Simulation summary

formula	symmetry	system	theory	remark	result	measured
Rb2KTaO8	I-42m	-	r²SCAN	-	CBM effective mass 1.48 m₀	-
WC-type CTa	P-6m2	-	BLYP	-	density of states N(E) averaged over approximately E$_{F}$ ± 0.2 eV 0.853 states/eV per atom; ⟨v$_{F}$⟩ 3.555 10⁵ m/s	-
α-MgO$_{4}$S	-	-	r²SCAN	-	crystallographic density D$_{x}$ 2.917 g cm⁻³; average distance from each atom to its closest neighbor 1.558 Å; cell parameter a 6.399 Å; lattice parameter b 7.053 Å; cell length c 6.073 Å; mean bond length between the Mg site and its 8 nearest neighbours 2.315 Å	density 2.93 g/cm³, a = 5.175, b = 7.876, c = 6.495 Å (300 K, diffraction, on the paper's own axes)
orthorhombic Hf$_{2}$N$_{7}$Nb$_{4}$Ti	Imm2	+3.38% shear strain between [100] and [001]	GGA-PBEsol	-	density of states N(E) averaged over approximately E$_{F}$ ± 0.4 eV 0.414 states/eV per atom; E$_{strain}$ 9.595 meV atom⁻¹; shear stress 8.569 GPa	-
cubic ordered CsCl$_{0.5}$Br$_{0.5}$	Fm-3m	-	HSE06@PBE	-	computed band gap E$_{g}$ 6.20 eV	-
tetragonal AlCoTi$_{2}$	P4/mmm	-	GGA-PBEsol	-	atomic volume 14.0 A^3/atom	-
3C-SiC	F-43m	+3% biaxial strain in the (111) plane, other dimensions held	PET-OMAD-S (machine-learned potential)	-	E$_{strain}$ 31.16 meV atom⁻¹; mean in-plane normal stress in the tension-positive convention 15.08 GPa	-
orthorhombic O$_{3}$SrZr	Imma	-	HSE	-	computed band gap E$_{g}$ 5.08 eV	-
cubic H$_{2}$Lu	-	-0.75% biaxial strain in the (110) plane	PET-OMAD-S (machine-learned potential)	without LO-TO splitting	highest phonon wavenumber at q = 0 (without LO–TO splitting) 1209 cm^-1	unstrained H2Lu (Fm-3m): highest zone-centre phonon 1200 cm⁻¹ (powder, Raman spectroscopy)
trigonal CGeSi$_{2}$	P3m1	at 16 GPa	PET-OMAD-S (machine-learned potential)	-	atomic volume 12.7 A^3/atom	-
hexagonal Co$_{2}$OS	P-6m2	at 2.5 GPa	GGA-PBE	-	⟨v$_{F}$⟩ 1.875 10⁵ m/s	-
rhombohedral ordered In$_{0.5}$GaAl$_{0.5}$Se$_{3}$	R3	-	GGA-PBEsol	doubtful	density of states N(E) averaged over approximately E$_{F}$ ± 0.2 eV 0.013 states/eV per atom	-
monoclinic N$_{2}$OTiZr	Cm	-	GGA-PBE	-	harmonic average of the effective mass of holes over crystal directions 0.862 m₀	-
trigonal ordered ZrS$_{1.5}$Se$_{0.5}$	P3m1	-	GW (G₀W₀@PBE)	-	computed lowest direct band-gap energy E$_{dir}$ 1.844 eV	-
trigonal ordered W$_{0.5}$Mo$_{0.5}$N	P3m1	+1.5% biaxial strain in the (0001) plane	PET-OMat-S (machine-learned potential)	-	E$_{strain}$ 7.326 meV atom⁻¹; mean in-plane normal stress in the tension-positive convention 7.610 GPa	-
trigonal CGePbS	P3m1	-1% biaxial strain in the (0001) plane	PBE+D3(BJ)	-	relative change in the (0001) interplanar spacing 0.436 %	-
Ba2TiSnO6	Fm-3m	at 9 GPa	PET-OMAD-S+D3(BJ) (machine-learned potential)	-	atomic volume 12.4 A^3/atom	-
LaNi2As2	P4/nmm	-3.6% biaxial strain in the (001) plane	GGA-PBE	-	relative change in the (001) interplanar spacing 4.096 %	-
α-quartz O$_{2}$Si	P3$_{1}$21	+1.5% biaxial strain in the (0001) plane, other dimensions held	GGA-PBE	doubtful	harmonic average of the effective mass of holes over crystal directions 3.652 m₀	-
monoclinic ordered HfSn$_{0.5}$Ge$_{0.5}$O$_{4}$	C2/m	-	GGA-PBEsol	doubtful	harmonic average of the effective mass of holes over crystal directions 1.759 m₀	-
LaBiFe2O6	R32	no spin	GGA-PBEsol	-	cell parameter a 5.412 Å; cell length c 12.76 Å; crystallographic density D$_{x}$ 8.551 g cm⁻³; average distance from each atom to its closest neighbor 2.007 Å	-
SrIn2As2	P63/mmc	-1.2% uniaxial strain along [11-20]	HSE	-	computed lowest direct band-gap energy E$_{dir}$ 0.289 eV	-
InGaAsSb	P3m1	-	DFT-LDA	-	wavenumber of the lowest-lying optical phonon at the Brillouin zone centre (negative if imaginary) 39.01 cm^-1	-
LuTbFe4	F-43m	-	GGA-PBE	-	magnetic moment per atom 0.10 μ_B/atom	-